Calculated properties

Within DFT (PBE), a (110) slab of rock-salt lead(II) selenide [Fm-3m] (d_slab = 11.0 Å) is found to have a valence band maximum below the vacuum level of 4.46 eV.

Within PET-OMat-S (machine-learned potential), orthorhombic FeCoNi2 [Pmm2] is found to have a lowest optical-branch frequency at the BZ center (negative for an imaginary mode) of 121.5 1/cm.

HfTiO4 [I41/a] was studied in HSE06 hybrid DFT, where its theoretical electronic band gap equals 4.81 eV. Measurements on HfTiO4 (orthorhombic, Pbcn) find an optical gap of 3.42 eV (film, annealed, indirect allowed transition, XPS Hf:Ti 0.38:0.62, optical absorption).

Within DFT-LDA, Heusler VMn2Al [Fm-3m] (remark: doubtful) is found to have a magnetic moment per atom of 0.49 μB/atom. In experiments on it, the saturation moment per atom is 0.485 μB (full Heusler, 5 K, magnetisation).

Within RPBE, a (110) slab of rock-salt tantalum monocarbide (d_slab = 9.4 Å) (remark: doubtful: it includes the strain energy of another functional's geometry) is found to have a surface energy per unit area of 2.93 J/m^2. Experiment gives TaC (phase not stated) a mean surface energy of 1.29 J/m² (1373 K).

A (110) slab of B2 potassium iodide (d_slab = 9.2 Å) was studied in PBEsol+D3, where its electron affinity χ equals 2.16 eV. Measurements on KI (Fm-3m) find an electron affinity of 1.1 eV.

Within DFT-LDA, a (001) surface slab of InGaBi2 (thickness ≈ 15 Å) (remark: doubtful) is found to have a density of states within about 0.2 eV of the Fermi energy of 0.364 states/eV per atom.

Within HSE06 hybrid DFT, a (100) slab of orthorhombic MnSeO3 (manganese(II) selenite) [Pnma] (d_slab = 12.0 Å) (remark: not the ground state) is found to have a magnetic moment per atom of 1.00 μB/atom.

Within DFT (PBE), the (001) surface of HfGe2 [Cmcm] (9.3 Å film) is found to have a density of states within about 0.2 eV of the Fermi energy of 0.352 states/eV per atom.

A (11-20) slab of rhombohedral InGaZnO4 (indium gallium zinc oxide) [R3m] (d_slab = 5.0 Å) was studied in DFT (PBEsol), where its valence band maximum below the vacuum level equals 5.85 eV.

Within SevenNet-l3i5+D3(BJ) (machine-learned potential), rhombohedral InGaAl2O6 [R3] is found to have a polycrystalline shear modulus in the Voigt-Reuss-Hill approximation of 103.7 GPa, an E_Hill of 265.3 GPa, a max. Γ phonon freq. (computed cell) of 698.9 1/cm, a GaAlO3–InAlO3 mixing energy (R3c endmembers as reference) of 16.11 meV per atom, a VRH Poisson's ratio of 0.279 and a speed of sound (longitudinal, polycrystalline) of 7.734 km s⁻¹.

A neutral platinum-on-nickel antisite defect in orthorhombic PtNiSi2 [Pmc2_1] (32 atoms per supercell) was studied in AM05, where its density of states within about 0.4 eV of the Fermi energy equals 0.266 states/eV per atom.